BiSbTeSe₂ [No. 160] / DFT-LDA (remark: of the electrons alone, at long wavelengths) / refractive index: 6.08 / n_max − n_min: 0.936
monoclinic boron sulfide [No. 14] / AM05 (remark: it relaxed far from the starting structure) / V/N: 51.0 Å^3/atom [lab value: volume = 20.04 Å³/atom (diffraction)]
ZrSe₃ (zirconium triselenide) [No. 11], after r2SCAN+rVV10 structural relaxation / GGA-PBEsol (remark: on the structure from r²SCAN+rVV10, of the electrons alone, at long wavelengths) / refractive index: 3.35 / n_max − n_min: 0.990
CsCl-type cesium bromide [No. 221] / optB88-vdW / computed smallest direct band-gap energy E_g,dir: 4.48 eV [lab value: band gap = 7.3 eV]
Cd₄P₂I₃ [No. 61] / vdW-DF3-opt2 / lattice parameter along the a axis: 12.611 Å / b-axis lattice constant: 12.956 Å / lattice parameter c: 12.708 Å [lab value: a = 12.654, b = 12.89, c = 12.725 Å (diffraction, on the paper's own axes)]
defect chalcopyrite mercury gallium selenide [No. 82] / HSE06+D3 / computed band-gap energy: 1.97 eV [lab value: band gap = 1.95 eV (300 K, unpolarized, optical absorption)]
calcite-type zinc carbonate / HSE / computed smallest direct band-gap energy E_g,dir: 6.82 eV
Ti4Ni2O [Fd-3m] / r2SCAN+rVV10 / magnetic moment per atom: 0.39 μB per atom